First-principles data

When the point defect S_O (site 2 of 3) in monoclinic Bi2Ge2O7 (space group C2/m, No. 12) (1 in 21) is calculated with DFT-r2SCAN, the lattice constant a is 7.272 Å, the lattice constant b is 9.069 Å, the lattice constant c is 5.023 Å, the mean distance from the doped site to its nearest neighbour is 2.148 Å and the change in volume per atom is 1.192 %. We ran r²SCAN+D3(BJ) on Bi substituting for Sn (site 2 of 4) in Sn4GeS4Se6 (space group P3m1) (1 in 12) and found that its lattice constant a is 3.726 Å, its lattice constant c is 30.49 Å, its mean distance from the doped site to its 6 nearest neighbours is 2.807 Å and its change in volume per atom is 0.753 %. We ran DFT-r2SCAN on trigonal FeCo2 (space group P-3m1, No. 164) and found that its lattice constant a is 3.993 Å and its lattice constant c is 4.890 Å. When the point defect As_Te (6-fold site) in orthorhombic BaCaMnTe3 (space group Cmcm, No. 63) (1 in 18) is calculated with DFT-r2SCAN (remark: not the ground state), the lattice constant a is 4.571 Å, the lattice constant b is 15.10 Å, the lattice constant c is 11.73 Å, the mean distance from the doped site to its 6 nearest neighbours is 2.999 Å and the change in volume per atom is -1.811 %. When tetragonal TiMn3Ir2Al2 (space group P-4m2, No. 115) is calculated with DFT-PBEsol (remark: doubtful), the lattice constant a is 4.170 Å and the lattice constant c is 5.903 Å. We ran DFT-r2SCAN on Ni3Fe (space group P4/mmm) and found that its lattice constant a is 2.480 Å and its lattice constant c is 7.051 Å. When the point defect W_Cd in tetragonal cadmium indium oxide (space group I41/amd, No. 141) (1 in 4) is calculated with DFT-r2SCAN, the lattice constant a is 6.531 Å, the lattice constant c is 9.276 Å, the mean distance from the doped site to its 4 nearest neighbours is 1.956 Å and the change in volume per atom is 1.621 %. We ran DFT-r2SCAN on the point defect Pb_In (site 3 of 4) in monoclinic In4Ga3As7 (space group Cm, No. 8) (1 in 12) and found that its lattice constant a is 18.29 Å, its lattice constant b is 4.196 Å, its lattice constant c is 10.31 Å, its mean distance from the doped site to its 4 nearest neighbours is 2.753 Å and its change in volume per atom is 1.354 %. When the point defect Sn_P (site 3 of 4) in trigonal In2NP (space group P3m1, No. 156) (8.33% Sn) is calculated with DFT-r2SCAN, the lattice constant a is 3.845 Å, the lattice constant c is 25.73 Å, the mean distance from the doped site to its 4 nearest neighbours is 2.740 Å and the change in volume per atom is 1.250 %. When tetragonal WV2O6 (space group P42/mnm, No. 136) is calculated with DFT-r2SCAN, the lattice constant a is 4.622 Å and the lattice constant c is 8.864 Å. In the lab, WV2O6 (P42/mnm) shows a = 4.621, c = 8.896 Å (diffraction). When tetragonal HfZrAg (space group P4/nmm, No. 129) is calculated with DFT-r2SCAN, the lattice constant a is 3.144 Å and the lattice constant c is 12.68 Å. When the point defect Pb_Sn in hexagonal BaAuSn (space group P63/mmc, No. 194) (1 in 8) is calculated with DFT-r2SCAN, the lattice constant a is 4.735 Å, the lattice constant c is 9.984 Å, the mean distance from the doped site to its 3 nearest neighbours is 2.823 Å and the change in volume per atom is 0.547 %. We ran DFT-r2SCAN on tetragonal Sr2Pd4CuSn3 (space group P-4m2, No. 115) and found that its lattice constant a is 4.539 Å and its lattice constant c is 10.77 Å. When the point defect Si_Ga (site 2 of 3) in tetragonal Y2IrPd3Ga4 (space group P-4m2, No. 115) (1 in 12) is calculated with DFT-r2SCAN, the lattice constant a is 4.203 Å, the lattice constant c is 10.21 Å, the mean distance from the doped site to its 4 nearest neighbours is 2.426 Å and the change in volume per atom is -0.536 %. We ran DFT-r2SCAN on Hf substituting for Mo (site 2 of 3) in Nb9Mo7 (space group Pm-3m) (1 in 14) and found that its lattice constant a is 6.476 Å, its mean distance from the doped site to its 8 nearest neighbours is 2.866 Å and its change in volume per atom is 0.988 %. We ran DFT-r2SCAN on chromium gallium carbide MAX phase and found that its lattice constant a is 2.847 Å and its lattice constant c is 12.41 Å. When it is measured, a = 2.88, c = 12.61 Å.